{"compound": "2H delafossite cuprous aluminate", "experiment": "volume = 9.99 Å³/atom (diffraction)", "method": "PBEsol", "mean atomic volume [Å³/atom]": 10}